Calculated properties

| formula | symmetry | system | method | cell volume per atom [Å^3/atom] | measured |
|---|---|---|---|---|---|
| PtTa2Te6 | C2/m | - | r2SCAN+D3(BJ) | 27.1 | - |
| CsVCl$_{6}$ | F$\bar{4}$3m | - | DFT-r2SCAN | 33.0 | - |
| Cd4STe3 | R3m | - | rMS-RPBEl | 33.3 | - |
| HfCSi$_{2}$O$_{8}$ | P3 | - | DFT-r2SCAN | 14.9 | - |
| IrCoNi$_{2}$Al$_{4}$ | I4mm | - | r2SCAN-L | 12.2 | - |
| Ba3NiNb2O9 | P-3m1 | -1.5% uniaxial strain along [11-20] | DFT-r2SCAN | 13.4 | - |
| Fe$_{4}$CoSn$_{4}$ | I4/m | - | MACE-MPA-0 (machine-learned potential) | 18.1 | - |
| CaPS$_{3}$ | R$\bar{3}$ | - | r2SCAN+D3(BJ) | 23.4 | - |
| Cs$_{2}$RbAsF$_{6}$ | Fm$\bar{3}$m | - | DFT-r2SCAN | 20.9 | - |
| hexagonal delafossite YCuO$_{2}$ | - | - | PET-OMat-S (machine-learned potential) | 15.6 | - |
| TaRu | P4/mmm | -1% biaxial strain in the (100) plane | DFT-PBEsol | 15.4 | unstrained TaRu (P4/mmm): volume 15.37 Å³/atom (diffraction) |
| NiAs-type CrTe | P63/mmc | - | vdW-DF-cx | 22.9 | volume 21.31 Å³/atom (diffraction) |
| RhCoInAl | F$\bar{4}$3m | - | MACE-MPA-0 (machine-learned potential) | 14.6 | - |
| C$_{7}$H$_{4}$Br$_{2}$O | P2$_{1}$ | - | rVV10 | 13.0 | - |
| Co$_{2}$Pd$_{6}$Ni | Fmmm | (001)-plane biaxial strain: +0.75% | DFT-PBEsol | 13.4 | - |
| NbSiC2 | P3m1 | - | DFT-PBEsol | 12.1 | - |